{"compound": "orthorhombic zirconium fluoride ZrF4", "space_group": "Fddd", "system": "using the PtF4 cell parameters", "method": "HSE06+BSE", "binding energy of the first direct exciton [eV]": 2.304, "E_opt (first bright exciton) [eV]": 6.158, "RI at 589 nm (incl. excitons)": 1.680, "observed": "unstrained ZrF4 (monoclinic, C2/c): refractive index 1.59 (at 589 nm, single value)"}
{"compound": "rhombohedral zirconium selenide ZrSe2", "space_group": "R-3m", "system": "external pressure of 3 GPa", "method": "r²SCAN+D3(BJ)", "volume [A^3/atom]": 24.3}
{"compound": "rhombohedral YSbO3", "space_group": "R3m", "method": "HSE06 hybrid DFT", "remark": "doubtful", "hole effective mass m_h* harmonically averaged over directions [m_e]": 2.118}
{"compound": "LaPt5Al2", "space_group": "I4/mmm", "method": "HSE06 hybrid DFT", "remark": "without LO-TO splitting", "highest optical phonon frequency at Γ [cm-1]": 342}
{"compound": "monoclinic Hg2Zn2Se3Te", "space_group": "Cm", "system": "biaxially strained by -1.2% in the (001) plane", "method": "Stillinger-Weber (force field)", "lowest optical phonon frequency at Γ (imaginary shown as negative) [cm-1]": 52.93}
{"compound": "rutile SnO2", "system": "external pressure of 10 GPa", "method": "GLLB-SC", "calculated electronic band gap [eV]": 3.66, "observed": "SnO2 (rutile, P42/mnm) at ambient pressure: band gap 3.5 eV"}
{"compound": "monoclinic CaFe3ZnAl intermetallic", "space_group": "P2/m", "method": "r²SCAN+rVV10", "ΔE_f [eV per atom]": -0.02}
{"compound": "cubic tungsten nitride WN2", "space_group": "Fd-3m", "method": "DFT (PBEsol)", "volume [A^3/atom]": 25.6, "observed": "WN2 (R-3m): volume 13.18 Å³/atom (diffraction)"}
{"compound": "tetragonal VPd2Cu intermetallic", "space_group": "P4/mmm", "method": "r2SCAN meta-GGA", "volume [A^3/atom]": 13.6}
{"compound": "monoclinic TlAlCl2F4", "space_group": "C2/m", "method": "r2SCAN meta-GGA", "ε(0)": 9.5}
{"compound": "orthorhombic K5H4Cl", "space_group": "Immm", "method": "SOGGA", "volume [A^3/atom]": 24.3}
{"compound": "triclinic Li2Ca2BrCl5", "space_group": "P1", "method": "DFT (PBEsol)", "remark": "doubtful", "hole effective mass m_h* harmonically averaged over directions [m_e]": 1.785}
{"compound": "FeCuAl", "space_group": "P4/nmm", "method": "SevenNet-0 (machine-learned potential)", "volume [A^3/atom]": 12.1}
{"compound": "orthorhombic ScAl4P3Se3", "space_group": "Pmm2", "method": "DFT (PBEsol)", "ΔE_f [eV per atom]": -0.71}
{"compound": "matlockite-type BaFCl", "space_group": "P4/nmm", "method": "DFT (PBEsol)", "remark": "without LO-TO splitting", "highest optical phonon frequency at Γ [cm-1]": 283}
{"compound": "tetragonal PdRh2 intermetallic", "space_group": "I4/mmm", "method": "DFT (PBEsol)", "Debye temperature Θ_D from the average sound velocity [K]": 427.8}